[r2SCAN meta-GGA] RbLaVO4 [P4/nmm]: computed band gap on the k-point mesh, which may exceed the true gap (0 if below 0.1 eV) = 0.89 eV
[rigid-ion Morse (force field)] MgZn5O6 [R3]: arithmetic mean of the Voigt and Reuss shear moduli = 37.44 GPa, VRH Young's modulus = 103.4 GPa, c11 = 205.3 GPa, c12 = 135.5 GPa, c13 = 117.7 GPa, c33 = 166.6 GPa
[DFT (PBEsol)] ordered TaSi0.5Ge0.5 [Pmmm]: lowest optical phonon frequency at Γ (imaginary shown as negative) = -88.90 cm⁻¹
[DFT (PBE)] TiSi2TaC4 [P3m1], biaxially strained by +1.6% in the (11-20) plane, cell otherwise fixed: average nearest-neighbor distance ⟨dNN⟩ = 1.974 Å, smallest first-neighbour distance of titanium = 2.018 Å, largest Ti–ligand distance in the first coordination shell = 2.163 Å
[DFT (PBE)] CoMn [Pm-3m]: c44 = 129.3 GPa, max. atomic spin moment ms = 2.846 μB, Poisson's ratio νH in the Hill approximation = 0.273, longitudinal sound velocity vl (polycrystalline) = 6.401 km s⁻¹, shear sound speed (polycrystalline) = 3.576 km s⁻¹, Debye temperature from elastic wave velocities = 523.4 K
[DFT (PBEsol)] TaW [Cmmm], ε_biax = +2.4% in the (001) plane: electronic density of states near the Fermi level (within about 0.2 eV) = 0.707 states/eV per atom, ⟨vF⟩ = 6.695 10⁵ m/s, strain energy per atom = 18.77 meV atom⁻¹, avg. in-plane stress (+ = tension) = 7.624 GPa
[DFT (PBEsol)] Fe [Fm-3m] (remark: doubtful): ρ = 9.416 g/cm³, average nearest-neighbor distance ⟨dNN⟩ = 2.406 Å, lattice constant a = 3.403 Å, ⟨d⟩ from the Fe site to its 12 NNs = 2.406 Å; vs lab value: Fe (Fm-3m): a = 3.577 Å (nanostructure); Fe (α, Im-3m): density = 7.87 g/cm³
[MACE-MPA-0 (machine-learned potential)] InLi7O4 [Pmmm]: formation enthalpy = -1.52 eV per atom
[DFT (PBE)] Ca2MoWO8 [I-4] (remark: doubtful): electron band mass = 3.94 m0
[PET-MAD-S 1.6 (machine-learned potential)] TiSiN [I-4m2]: lowest optical phonon frequency at Γ (imaginary shown as negative) = -380.6 cm⁻¹
[DFT (PBE)] YScO3 [Pnma], +4.5% biaxial strain in the (001) plane, other dimensions held: computed Eg (direct) = 4.186 eV
[PBE+U] ilmenite-type MnGeO3 [R-3]: V/N = 11.1 A^3/atom; vs lab value: MnGeO3 (Pbca): volume = 12.07 Å³/atom (diffraction)
[DFT (PBE)] ordered Al0.5Ga0.5P [P-4m2], P-4m2 ordering, 67% unlike pairs: relative energy taking the P-4m2 atomic ordering with 22% unlike-species pairs as zero = 1.192 meV atom⁻¹
[PET-OMat-S (machine-learned potential)] Cs2AgTiF6 [Fm-3m], under 3 GPa: V/N = 17.5 A^3/atom
[DFT (PBEsol)] MgCuO2 [P-6m2] (remark: without LO-TO splitting): highest optical phonon frequency at Γ = 556 cm⁻¹
[PBE+D3(BJ)] CdCl2 [R-3m], ε_biax = -1% in the (0001) plane: lowest optical phonon frequency at Γ (imaginary shown as negative) = 124.9 cm⁻¹, direction-averaged optical dielectric constant = 3.469, long-wavelength index of refraction (isotropic average) = 1.863, signed birefringence (nε − nω) = -0.172; vs lab value: unstrained CdCl2 (R-3m): refractive index = 1.714 (at 589 nm, least principal value)